{"formula": "K₂AgBi", "sg": "Cmcm, no. 63", "case": "-1.5% uniaxial strain along [100]", "xc": "HSE06@PBE", "calculated bandgap energy [eV]": 1.20}
{"formula": "Ga₅NP₄", "sg": "R3m, no. 160", "xc": "GFN1-xTB (tight binding)", "V/N [Å³ per atom]": 20.7}
{"formula": "CoZnSiO₄", "sg": "Imma, no. 74", "xc": "DFT (LDA)", "remark": "doubtful: it includes the strain energy of another functional's geometry", "ΔE_f [eV/atom]": -1.89}
{"formula": "Ge3SiO8", "sg": "P2", "case": "+3% shear strain between [001] and [010]", "xc": "HSE06@PBE", "calculated bandgap energy [eV]": 3.87}
{"formula": "Co₃Au₃Sb₂", "sg": "P4mm, no. 99", "xc": "DFT-PBEsol", "V/N [Å³ per atom]": 15.7}
{"formula": "ordered LiTa₀.₅Nb₀.₅O₃", "sg": "R3, no. 146", "xc": "DFT-PBEsol", "direction-averaged hole mass m_h (harmonic mean) [m_e]": 2.119}
{"formula": "Zr₃NbC₄", "sg": "Pm3̄m, no. 221", "xc": "optB88-vdW", "near-Fermi-level density of states (DOS, window half-width ≈ 0.2 eV) [states/eV per atom]": 0.232}
{"formula": "stannic oxide", "sg": "I4₁/amd, no. 141", "case": "on the lattice of TiO2", "xc": "DFT-PBEsol", "lowest q = 0 optical phonon frequency ν_opt (minus sign if imaginary) [1/cm]": 87.29, "mean electronic dielectric constant ε_∞": 3.560, "experiment": "unstrained SnO2 (P42/mnm): electronic permittivity 4.05 (average over crystal directions)"}